- MoMn5C3 (Cm): DFT-PBEsol theoretical density 7.62 g/cc, ΔE vs. competing phases 111 meV per atom, electronic density of states at the Fermi level N(EF) 0.86 per eV per atom
- LaVMn2 (P-3m1, no. 164): DFT-r2SCAN largest site-resolved magnetic moment 3.46 μB, magnetization 0.00 T, absolute value of the spin polarization at EF 0.00 %
- YVI5 (P2/c, no. 13): r2SCAN+U+rVV10 average volume per atom 37.9 Å³/atom
- Fe9C (P63mc, no. 186): DFT-r2SCAN largest site-resolved magnetic moment 2.97 μB, magnetization 2.42 T, absolute value of the spin polarization at EF 54 %, energy of the lowest non-ferromagnetic order relative to the ferromagnetic state 109 meV per magnetic atom
- LiBaB8 (P4mm, no. 99): DFT-r2SCAN formation enthalpy -0.41 eV/atom
- YTi4Mn2(100) surface (I4/mmm, no. 139): DFT-r2SCAN work function φ 3.45 eV
- Y4TiSb5 (Pmmn, no. 59): r2SCAN+rVV10 largest site-resolved magnetic moment 0.48 μB, magnetization 0.00 T, absolute value of the spin polarization at EF 0.00 %, energy of the lowest non-ferromagnetic order relative to the ferromagnetic state -11 meV per magnetic atom
- ThCo3(041) surface (Cmcm, no. 63): DFT-r2SCAN surface energy γ 1.52 J/m²
- SrIn2GeO6 (I41/acd, no. 142): DFT-r2SCAN theoretical density 5.99 g/cc, ΔE vs. competing phases 43 meV per atom, atomization energy per atom 4.92 eV/atom
- PtAlCrSe4 (C2/m, no. 12): r2SCAN+rVV10 (remark: the magnetic order is undecided) net magnetization 0.04 Bohr magnetons per atom
- AgGeF3 (P21/c, no. 14): DFT-r2SCAN theoretical density 5.09 g/cc, atomization energy per atom 3.78 eV/atom
- NiAs-type manganese monoarsenide: DFT-r2SCAN average volume per atom 17.4 Å³/atom; vs experimental value: MnAs (Pnma): volume 16.73 Å³/atom (diffraction)
- Tl5Si2 (R-3m, no. 166): DFT-r2SCAN net magnetization 0.00 Bohr magnetons per atom
- Ga2Sn2O5 (Pnma, no. 62): r2SCAN+rVV10 average volume per atom 13.3 Å³/atom
- VO2 (Pmn21): harmonic phonons (r2SCAN+U, with PBEsol+U's Born charges) r2SCAN+U frequency of the lowest zone-center optical mode (imaginary reported as negative) 155 cm^-1, highest zone-centre mode frequency from r²SCAN+U, neglecting LO–TO splitting 814 cm^-1, minimum phonon frequency over cell-doubling q-points calculated with r2SCAN+U (negative values indicate imaginary modes) 81 cm^-1, frequency of the most unstable phonon mode from r²SCAN+U (negative, or 0 if all modes are stable) 0 cm^-1, upper limit of the r²SCAN+U phonon spectrum 838 cm^-1, mean phonon wavenumber at the r²SCAN+U level 385 cm^-1; vs experimental value: VO2 (low-temperature phase, P21/c): highest zone-centre phonon 710 cm⁻¹ (infrared-active, E perpendicular to a_m, infrared spectroscopy)
- BaSO4 (I-4), (312) surface: DFT-r2SCAN surface energy γ 0.52 J/m²